Simulation summary

We ran HSE06 on Re₂SeS₃ in Imm2, no. 44 and found that its computed smallest direct gap is 1.62 eV.

When Cd₂ZnGaSi₂As₅S in P1, no. 1 is calculated with HSEsol, the computed smallest direct gap is 1.63 eV, the computed band-gap energy (incl. SOC) is 1.57 eV, the density ρ is 5.05 g/cm³ and the energy above the lowest-energy combination of other phases is 22 meV per atom.

We ran HSE06 on NSOF₇ in P1, no. 1 and found that its computed smallest direct gap is 5.45 eV.

When tin molybdenum oxide (SnMoO₄) in Pnna, no. 52 is calculated with HSE06, the computed smallest direct gap is 1.99 eV.

We ran HSE06 on nickel platinum selenide (NiPt₂Se₃) in P4₂/mbc, no. 135 and found that its computed smallest direct gap is 1.17 eV and its density ρ is 9.97 g/cm³.

We ran HSE06 on 2H-tungsten telluride and found that its computed smallest direct gap is 1.40 eV.

When indium monosulfide (InS) in Cmce, no. 64 is calculated with HSE06, the computed smallest direct gap is 1.98 eV. When InS (Pnnm) is measured, the smallest direct gap is 2.45 eV (single crystal, 290 K, electroreflectance).

We ran HSE06 on CaSi2B2O8 in P-3 and found that its computed smallest direct gap is 8.17 eV.